First-principles data

GeO8Si3 [P2/m, No. 10], boron-for-silicon substitution (site 1 of 2), doped with 16.7% boron
functional: PBE
a-axis length: 4.305 angstrom
b: 2.746 angstrom
lattice constant c: 8.715 angstrom
⟨d⟩ from the doped site to its 6 NNs: 1.960 angstrom
relative variation of the volume per atom: 1.566 %

BaCaSi4 [P2/m], Y substituting for Ba, 1 in 4
functional: PBE
substitution energy E_sub: 0.09 eV

MgNi2O3 [P-3m1]
functional: PW91
net spin moment: 0.67 Bohr magnetons per atom

CuSi2Zr [P4/nmm, No. 129], aluminum-for-silicon substitution (8-fold site), 1-in-16 replacement
functional: r²SCAN
electronic DOS in a window of about ±0.4 eV centered on the Fermi energy: 0.397 states/eV per atom

RuNi3 [Pmmn], (100) surface, 4.1 Å film
functional: PBEsol
average nearest-neighbor distance: 2.413 angstrom
slab thickness between the outermost nuclei: 2.095 angstrom
shortest interatomic distance: 2.393 angstrom

gallium monosulfide [R-3m, No. 166]
functional: HSE06@PBE
remark: doubtful: the step to a band edge, which was taken from another method's bands, may not hold here
calculated band gap Eg: 2.32 eV
experimental value: GaS (3-layer polytype, R-3m): band gap 2.55 eV (film, room-temperature photoluminescence)

rock salt sodium bromide (110), t_film = 4.2 Å
functional: HSE06
electron affinity χ: 2.00 eV
experimental value: NaBr (Fm-3m): electron affinity 0.4 eV (experimental parameter quoted from the review by Poole et al.)

As5In6P [Cm, No. 8]
functional: PET-OMat-S (machine-learned potential)
volume per atom: 29.1 Å³ per atom

AlIn5P6 [P1, No. 1]
functional: HSE06@PBE
calculated width of the largest electronic gap close to EF: 1.730 eV
calculated energy separation between the highest filled and lowest empty states: 1.730 eV

InGaPAs [R3m], (11-20) surface, 8.3 Å film
functional: LDA
E_vac − E_VBM: 5.23 eV

Hf3TiC4 [C2/m], neutral Hf vacancy (site 2 of 2), 32-atom cell
functional: PBEsol
electronic DOS in a window of about ±0.4 eV centered on the Fermi energy: 0.275 states/eV per atom

Ag3Ni [Pm-3m, No. 221]
functional: PBEsol
volume per atom: 15.0 Å³ per atom

CdSiS3 [P3m1], sheet, 1 layer
functional: PBE+D3(BJ)
heat of formation: -0.32 eV/atom

rock salt titanium(III) nitride [Fm-3m, No. 225]
functional: PBEsol
volume per atom: 9.3 Å³ per atom
experimental value: volume 9.51 Å³/atom (diffraction)

AsCdPTi [R3m, No. 160], neutral arsenic-on-phosphorus antisite, biaxially strained by +1% in the (0001) plane (ordered-cell indices), supercell of 32 atoms, chemical potentials of the pure elements
functional: LDA
remark: doubtful: it includes the strain energy of another functional's geometry
E_form: 0.12 eV

In3AsSb2 [Imm2], (010) surface, 13.5 Å film
functional: revTPSS
remark: doubtful: it includes the strain energy of another functional's geometry
surface energy γ: 0.37 J/m^2

cubic nickel diarsenide
functional: PET-OMat-S (machine-learned potential)
volume per atom: 16.2 Å³ per atom
experimental value: volume 16.01 Å³/atom (diffraction)

Sb4Se3Te3 [Cm, No. 8], ultrathin sheet, 2-layer-thick film
functional: PBE+D3(BJ)
conduction-band effective mass: 0.10 m_0

hafnium titanate (010) [P21212, No. 18], t_film = 10.1 Å
functional: rev-vdW-DF2
remark: doubtful: it includes the strain energy of another functional's geometry
surface energy γ: 1.44 J/m^2

chromium(III) nitride (11-20) [P-6m2, No. 187], t_film = 8.0 Å
functional: PBE
electronic DOS in a window of about ±0.2 eV centered on the Fermi energy: 0.692 states/eV per atom
DOS spin polarization near EF: 6.88 %
maximum spin magnetic moment on a single atom: 1.731 Bohr magnetons

rock salt zirconium(III) nitride [Fm-3m, No. 225]
functional: PBEsol
a-axis length: 4.555 angstrom
ρ: 7.397 g/cm³
average nearest-neighbor distance: 2.277 angstrom
shortest interatomic distance: 2.277 angstrom
experimental value: a = 4.56 Å (cubic, 298 K), density 7.32 g/cm³ (cubic, 293 K)

CNTi2 [P4/mmm, No. 123], neutral carbon-site vacancy, 32-atom host supercell, chemical potentials taken from the elemental phases
functional: LDA
remark: doubtful: it includes the strain energy of another functional's geometry
E_form: 0.79 eV

SeTeW [P-3m1, No. 164], ultrathin sheet, 4-layer-thick film
functional: PET-OMat-S+D3(BJ) (machine-learned potential)
cleavage energy: 0.65 J/m^2

Ge3N8Si3 [Imm2, No. 44], boron-for-germanium substitution (6-fold site), 1-in-6 replacement
functional: r²SCAN
a-axis length: 5.607 angstrom
b: 5.614 angstrom
lattice constant c: 7.980 angstrom
⟨d⟩ from the doped site to its 6 NNs: 2.004 angstrom
relative variation of the volume per atom: -1.150 %

Ni4Pd (100) [C2/m, No. 12], t_film = 10.8 Å
functional: SevenNet-0 (machine-learned potential)
surface energy γ: 1.58 J/m^2

Si4TiZr [F222, No. 22]
functional: PBE
electronic DOS in a window of about ±0.4 eV centered on the Fermi energy: 0.350 states/eV per atom

MgPbSSe [R3m], (11-20) surface, 4.0 Å film
functional: PBE
surface energy γ: 0.19 J/m^2

Hf2N2O (101) [I4/mmm, No. 139], t_film = 7.4 Å
functional: r²SCAN
average nearest-neighbor distance: 1.993 angstrom
slab thickness between the outermost nuclei: 5.570 angstrom
shortest interatomic distance: 1.940 angstrom

AgAu3As4O12 [C2]
functional: PBE
ρ: 4.612 g/cm³
average nearest-neighbor distance: 1.773 angstrom
a-axis length: 12.81 angstrom
b: 13.84 angstrom
lattice constant c: 4.876 angstrom
conventional unit cell angle β: 97.54 deg

yttrium monoaluminate (11-20) [R-3c, No. 167], t_film = 7.9 Å
functional: LDA
E_vac − E_VBM: 6.67 eV

GeHfO8W2 [Immm, No. 71]
functional: SevenNet-l3i5 (machine-learned potential)
remark: doubtful: it relaxed to a cell whose proportions differ from the given one's by over 8%
bulk modulus B0: 216 GPa

C2NbTa [P-6, No. 174]
functional: PBEsol
electronic DOS in a window of about ±0.4 eV centered on the Fermi energy: 0.562 states/eV per atom